First-principles data

formula; symmetry; system; method; mean atomic volume [Å^3/atom]; experiment
ordered Mg0.4Cd0.6Se0.6S0.4; Cm; -; r2SCAN; 26; -
B2 RuAl; -; -; LAK; 14; volume = 13.39 Å³/atom (diffraction)
Cu1 F6 Li1 Sr1; P312; +0.75% [1-100] uniaxial strain; HSE06; 13; -
Ca2 Ge1 O6 Ti1; Fm-3m; -; r2SCAN; 11; -
Sr4AsP11; P1; -; r2SCAN; 24; -
Ni1 V1; P2_1/m; +1.6% [010] uniaxial strain; LDA; 11; -
zircon-type ScVO4; I41/amd; -; optB88-vdW; 12; volume = 11.72 Å³/atom (diffraction)
B3 BeSe; -; -1.5% isotropic strain within the (001) plane; PBEsol; 17; -
Rb; Fddd; -; BEEF-vdW; 98; Rb (Im-3m): volume = 88.56 Å³/atom (90 K, diffraction)
Ag1 Ca1 Cu1 Si2; F222; -; PET-OMAD-S (machine-learned potential); 17; -
F1 K2 O2 Rh1; P-3m1; -; SevenNet-0 (machine-learned potential); 15; -
half-Heusler HfRuSb; -; -; HSE06; 21; -